Calculated properties

Fe3Se4 [Fd-3m, #227] / SevenNet-0 (machine-learned potential) (remark: not the ground state) / volume: 18.3 Å³/atom; vs expt.: Fe3Se4 (C2/m): volume 17.70 Å³/atom (diffraction)